Computed values

Measurements on BP (F-43m) find a smallest direct gap of 4.25 eV (film, photo- and electroreflectance).
Task: estimate the GW (G0W0 from PBE) result for zinc-blende BP [F-43m].
Answer: calculated minimum vertical band gap 4.308 eV

Q: What does WC give for hexagonal BaPbH4 (barium lead hydride) [P-6m2] (constrained to the SrPbH4 lattice)?
A: The N(E) within ~0.2 eV of EF is 0.050 states/eV per atom.

Q: What does LDA give for monoclinic ordered Zr0.5Ti0.5O2 [P21] (+3% uniaxial deformation along [010], cell otherwise fixed)?
A: The mean nearest-neighbour distance is 1.992 angstrom, the smallest first-neighbour distance of zirconium is 2.041 angstrom and the distance from zirconium to the furthest atom in its first coordination sphere is 2.223 angstrom.

Experimentally, PtFe (P4/mmm) has a volume of 13.80 Å³/atom (diffraction).
Task: estimate the PBE result for cubic Pt-Fe compound PtFe [Pm-3m] (remark: not the ground state).
Answer: volume 14 Å³/atom

Measurements on unstrained Pt3In2 (P63/mmc) find a band gap of 0 eV (a metal, no gap).
Task: estimate the rev-vdW-DF2 result for hexagonal Pt-In compound Pt3In2 [P63/mmc] (-2.25% uniaxial deformation along [0001]).
Answer: calculated band gap 0.0 eV

Q: What does PET-MAD-S 1.6 (machine-learned potential) give for monoclinic HfWTi2Si4 (hafnium tungsten titanium silicide) [Pm] (-0.8% uniaxial deformation along [100])?
A: The strain energy is 0.825 meV/atom and the tension-positive uniaxial stress is -2.241 GPa.

Q: What does PBEsol give for hexagonal ScTlS2 (scandium thallium sulfide) [P63/mmc] (biaxial ε∥ = -2%, (10-10) plane) (remark: doubtful)?
A: The εs is 25.

Q: What does PBEsol give for tetragonal CeRu2Si2 (cerium ruthenium silicide) [I4/mmm] (biaxially strained by -3% in the (100) plane, cell otherwise fixed)?
A: The N(E) within ~0.2 eV of EF is 0.989 states/eV per atom, the maximum local spin moment is 0.000 Bohr magnetons, the strain energy is 34.54 meV/atom and the avg. in-plane stress (+ = tension) is -12.17 GPa.

Q: What does PBE give for monoclinic ordered ZnSe0.25Te0.375S0.375 [Pm]?
A: The volume is 24 Å³/atom.

Task: estimate the PBEsol result for triclinic Re2O4Cl5 [P1] (biaxial ε∥ = +1.5%, (001) plane) (remark: doubtful).
Answer: electron band mass 3.83 m_0

Task: estimate the PBEsol result for rock-salt CdTe [Fm-3m] (biaxially strained by +1% in the (001) plane, cell otherwise fixed).
Answer: average Fermi velocity 5.452 10⁵ m/s, strain energy 1.896 meV/atom and avg. in-plane stress (+ = tension) 1.273 GPa

Q: What does PBE give for tetragonal Ag2PdPbO4 (silver palladium lead oxide) [I-4m2] (at p = 3 GPa)?
A: The N(E) within ~0.2 eV of EF is 0.460 states/eV per atom.

Task: estimate the PBEsol result for KLaIrO4 [I4mm].
Answer: N(E) within ~0.2 eV of EF 0.541 states/eV per atom

Experiment gives AlN (P63mc) a volume of 10.43 Å³/atom (diffraction).
Q: What does PBE+D4 give for B1 AlN?
A: The volume is 8 Å³/atom.

Q: What does LDA give for orthorhombic ZrSi2O6 [C222] (biaxial ε∥ = -2.4%, (001) plane) (remark: doubtful)?
A: The hole effective mass mh* harmonically averaged over directions is 1.879 m_0.

Task: estimate the PBE result for 3C-SiC [F-43m] (+2% uniaxial deformation along [001], cell otherwise fixed).
Answer: strain energy 4.866 meV/atom and tension-positive uniaxial stress 7.548 GPa

Task: estimate the r2SCAN result for B13N2 [R-3m] (at 8 GPa).
Answer: relative volume change -2.990 %

Q: What does PBE give for monoclinic ordered Hf0.5Zr0.5O2 [P21/c] (remark: doubtful: it includes the strain energy of another functional's geometry)?
A: The formation energy from the elements is -3.5 eV/atom.

Q: What does PBEsol give for monoclinic Ti2CrN3 (titanium chromium nitride) [C2/m] ([010]–[001] shear strain: +1.5%)?
A: The N(E) within ~0.4 eV of EF is 0.460 states/eV per atom, the spin polarization near EF is -7.53 %, the maximum local spin moment is 1.498 Bohr magnetons, the strain energy is 1.162 meV/atom and the stress in shear is 2.747 GPa.

Q: What does LDA give for orthorhombic VTaSi2 (vanadium tantalum silicide) [Pmmm]?
A: The N(E) within ~0.2 eV of EF is 0.582 states/eV per atom.

Q: What does PBEsol give for orthorhombic LuAgSe2 (lutetium silver selenide) [P212121] (-1.2% uniaxial deformation along [100])?
A: The volume is 23 Å³/atom.

Q: What does PET-OMat-S (machine-learned potential) give for hexagonal ordered Ta0.5Nb0.5C [P-6m2] (biaxial ε∥ = -2.4%, (11-20) plane)?
A: The strain energy is 24.06 meV/atom and the avg. in-plane stress (+ = tension) is -13.58 GPa.

Q: What does HSE06 give for cubic PbTiO3?
A: The calculated minimum vertical band gap is 2.732 eV.

Q: What does SevenNet-0 (machine-learned potential) give for rhombohedral ordered ScTa0.5Nb0.5Se3 [R3] (biaxially strained by +3% in the (0001) plane, cell otherwise fixed)?
A: The strain energy is 15.96 meV/atom and the avg. in-plane stress (+ = tension) is 3.429 GPa.